Simulation summary

According to WC, ordered AlAs₀.₅Sb₀.₅ (space group P4/mmm) has a mean atomic volume of 21.3 Å³/atom.

According to DFT (PBEsol), AgCrF₃ (space group I4/mcm) (ferromagnetic (101) sheets with alternating magnetization) has a mean atomic volume of 13.0 Å³/atom.

According to PBE+D3, ordered SnS₁.₅Se₀.₅ (space group Ima2) (+2% biaxial strain parallel to (001), zero out-of-plane strain) (remark: doubtful) has a directional harmonic mean hole mass ⟨1/mh*⟩⁻¹ of 0.827 m0.

At the DFT (PBE) level, TiSiC₂ (space group P6₃mc) (at 12 GPa) (remark: without LO-TO splitting) shows a highest Γ-point phonon frequency of 831 1/cm.

At the DFT (PBEsol) level, B2 ruthenium aluminide (uniaxial strain ε = -4.5% along [001]) (remark: without LO-TO splitting) shows a highest Γ-point phonon frequency of 336 1/cm.

At the DFT (PBE) level, Mn2FePd3 (space group Cmmm) shows a near-Fermi-level density of states (DOS, window half-width ≈ 0.2 eV) of 0.967 states/eV per atom, a spin polarization ratio near the Fermi energy of -8.73 % and a maximum atom-resolved spin moment of 3.441 μ_B.

According to PET-OMat-S (machine-learned potential), yttrium(III) oxide (space group R3̄c) ((112̄0)-plane biaxial strain: -1.6%) has a strain energy per atom of 5.318 meV atom⁻¹ and an average of the two in-plane principal stresses (tension taken as positive) of -3.709 GPa.

According to DFT (LDA), SnMgSiGeN₄ (space group Cm) ((001)-plane biaxial strain: +1%) (remark: doubtful) has a directional harmonic mean hole mass ⟨1/mh*⟩⁻¹ of 0.636 m0.

According to DFT (PBE), ordered PbZr₀.₅Hf₀.₅O₃ (space group Pmm2) has a directional harmonic mean hole mass ⟨1/mh*⟩⁻¹ of 0.616 m0.

According to RPBE+D3, wurtzite aluminum antimonide (space group P6₃mc) (uniaxial strain ε = -0.75% along [0001]) (remark: without LO-TO splitting) has a highest Γ-point phonon frequency of 324 1/cm. When unstrained AlSb (F-43m) is measured, the highest zone-centre phonon is 319 cm⁻¹ (infrared reststrahlen reflectivity).

At the DFT (LDA) level, B2 nickel titanium (at 9 GPa) shows a near-Fermi-level density of states (DOS, window half-width ≈ 0.2 eV) of 1.288 states/eV per atom and a ⟨vF⟩ of 3.702 10⁵ m/s.

According to DFT (PBEsol), cubic indium(III) nitride has a density of 6.936 g/cm3, a mean nearest-neighbour distance of 2.156 Å, a lattice parameter a of 4.978 Å and a mean distance between the nitrogen site and the 4 closest atoms of 2.156 Å. In experiments on InN (F-43m), the density is 6.97 g/cm³ (cubic, X-ray) and a = 4.98 Å (3C, 298 K).